Computed values

Formula & Symmetry & System & experimental value & Theory & Remark & Result \\
\hline
HfZrO4 & P-4m2 & at 4 GPa & - & PET-OMat-S (machine-learned potential) & - & volume 11.1 Å^3/atom \\
IrCo$_3$ & P4/mmm, tetragonal & on the lattice of Co3Cu & - & vdW-DF-cx & - & D(E) averaged from about 0.2 eV below to about 0.2 eV above E$_F$ 1.386 states/eV per atom; average Fermi velocity 2.979 10⁵ m/s; spin polarisation near the Fermi level -9.31 %; max. atomic spin moment m$_s$ 1.468 μ_B \\
3R-tungsten disulphide & - & +2% biaxial strain in the (10-10) plane, other dimensions held & - & GFN1-xTB (tight binding) & - & lowest zone-centre optic mode frequency (negative when imaginary) 302.2 cm-1 \\
SnRu$_2$PbO$_6$ & P4/mmm, tetragonal & - & - & HSE06 & - & max. atomic spin moment m$_s$ 1.091 μ_B \\
Cd$_2$Pb$_8$S$_5$Te$_5$ & Cm, monoclinic & -2% uniaxial strain along [100] & - & PBE & doubtful & hole effective mass (harmonic mean over directions) 0.564 mₑ \\
Fe$_{12}$Zr$_2$P$_7$ & P$\bar{6}$, hexagonal & - & - & PBE & - & net magnetization 0.05 μB/atom \\
NaBaTiBiO6 & F-43m & on the lattice of NaBaZrBiO6 & - & r2SCAN & - & average distance from each atom to its closest neighbor 2.214 Å; average of the 6 shortest interatomic distances from the Ti site 2.015 Å \\
GaIn$_2$P$_3$ & P3m1, trigonal & +1.2% shear strain between [1-100] and [11-20] & - & GFN1-xTB (tight binding) & - & energy relative to the unstrained structure 0.344 meV/atom; τ 0.376 GPa \\
Ni$_3$La$_7$ & P6$_3$mc, hexagonal & - & volume 28.83 Å³/atom (diffraction) & PET-OMAD-S (machine-learned potential) & - & volume 26.4 Å^3/atom \\
SnBrI & - & two-dimensional structure & - & PBEsol & - & mean 2D Young's modulus 15.13 N/m \\
TiMoSe4 & P-6m2 & +2% uniaxial strain along [0001], other dimensions held & - & PBE+rVV10L & doubtful & D(E) averaged from about 0.2 eV below to about 0.2 eV above E$_F$ 0.229 states/eV per atom \\
lithium arsenide (Li$_3$As) & P6$_3$/mmc, hexagonal & on the lattice of Li3Sb & - & PBEsol & - & lowest zone-centre optic mode frequency (negative when imaginary) 66.04 cm-1 \\